With GGA-PBEsol, we obtain for layered perovskite Sr2RuO4 (I4/mmm) a cell volume per atom of 13 Å3/atom. In experiments on it, the volume is 13.75 Å³/atom (diffraction).

Calculations on neutral titanium on the hafnium site in Hf6TiN7 (R-3) (periodic cell with 28 atoms) with r²SCAN yield a D(E) averaged from about 0.4 eV below to about 0.4 eV above E_F of 0.348 states/eV per atom.

Calculations on chlorine at the oxygen position (site 3 of 3) in double perovskite Sr2InSbO6 (1-in-24 replacement) with r2SCAN+D3(BJ) yield a substitution energy of 3.7 eV.

With r2SCAN+rVV10, we obtain for Pt substituting for S (site 1 of 3) in TiS3 (P21/m) (1 in 24) a substitution energy of 1.2 eV.

With PBEsol+SOC, we obtain for a (110) thin film of La2Sc (approx. thickness 10 Å, Ce instead of the outermost La) a work function of 3.1 eV.

With mBEEF, we obtain for BaMg2TeS2 (Immm) (remark: doubtful: it includes the strain energy of another functional's geometry) a ΔE_mix vs. Immm BaMg2S3 and Immm BaMg2Te3 of 17.31 meV per atom.

Calculations on InAl4P4As (Imm2) with MACE-MPA-0 (machine-learned potential) yield a lowest q = 0 optical phonon frequency ν_opt (minus sign if imaginary) of 63.84 1/cm.

Calculations on neutral aluminum on the magnesium site (next to 2 Cu and 10 Mg) in Mg14CuAl (P-6m2) (periodic cell with 48 atoms) with r²SCAN (remark: doubtful: a reported test of magnetic order or of stability may not show what is said of it) yield a greatest distance moved by any host atom of 0.697 Å.

Calculations on tantalum at the niobium position (12-fold site) in Nb5Se4 (I4/m) (1-in-15 replacement) with r2SCAN+SOC (remark: doubtful: the average over energy may be far from the value at the Fermi level itself, and can even change the other way) yield a D(E) averaged from about 0.4 eV below to about 0.4 eV above E_F of 0.526 states/eV per atom.

With optPBE-vdW, we obtain for the (001) surface plane of UTcC2 (Pnma) (16.4 Å thick film) a work function of 4.8 eV.

Calculations on a 2D sheet of ScSe2 (P-1) (3L) with r²SCAN yield a direction-averaged hole mass m_h (harmonic mean) of 1.252 m_e.

Calculations on Ba2Sr2PbTe5 (Amm2) with HSE12s yield a calculated VBM–CBM gap of 1.8 eV.

Calculations on the (11-20) surface plane of LiO (P-6m2) (6.2 Å thick film) with r²SCAN yield a calculated VBM–CBM gap of 2.1 eV. Experimentally, bulk LiO (P63/mmc) has an optical gap of 3.0 eV (powder, 295 K, UV/Vis diffuse reflectance).

Calculations on Ca3Pd2 (P4/mbm) with r²SCAN yield a cell volume per atom of 25 Å3/atom.

With rev-vdW-DF2, we obtain for a neutral selenium vacancy defect (site 2 of 8) in TaTi2SnSe8 (P3m1) (36-atom supercell, referenced to the pure elements) (remark: doubtful: it includes the strain energy of another functional's geometry) an E_f of 0.6 eV.

With GGA-PBEsol, we obtain for the (100) surface of LaNiAgSi2 (P4/nmm) (4.2 Å film) a work function of 3.2 eV.

With GGA-PBEsol, we obtain for the (11-20) surface of InAu2Sb (P-6m2) (4.3 Å film) (remark: doubtful) a D(E) averaged from about 0.2 eV below to about 0.2 eV above E_F of 0.635 states/eV per atom.

Calculations on Y3In3TiS8 (R-3m) with HISS yield a calculated maximum bandgap in the neighbourhood of the Fermi energy of 0.704 eV and a calculated gap between the highest occupied and lowest unoccupied levels of 0.704 eV.

Calculations on FeCoNi4 (Pmm2) with MEAM (force field) yield a B_0 of 191 GPa.

Calculations on Hg substituting for In in Mg3La3AuIn2 (P31m) (1 in 12) with OFR2 (remark: doubtful: it includes the strain energy of another functional's geometry) yield a substitution energy of 0.2 eV.

Calculations on TaS2 (Cm) with r2SCAN+D3(BJ) yield a calculated VBM–CBM gap of 0.0 eV.

Calculations on Co substituting for Ni in Pt2Ni2GeSi (P4mm) (1 in 8) with r2SCAN+rVV10 yield a substitution energy of 0.4 eV.

Calculations on neutral sulfur on the tungsten site in WMoSSe3 (P2_1/m) (24-atom supercell, referenced to the pure elements) with r2SCAN+D3(BJ) yield an E_f of 5.4 eV.

Calculations on yttrium at the tantalum position (site 3 of 3) in TaSe2 (P-6m2) (x_Y = 25%) with r2SCAN+D3(BJ) yield a lattice parameter a of 3.509 Å, a lattice parameter c of 26.14 Å, a ⟨d⟩ from the doped site to its 6 NNs of 2.802 Å and a relative change in mean atomic volume of 5.303 %.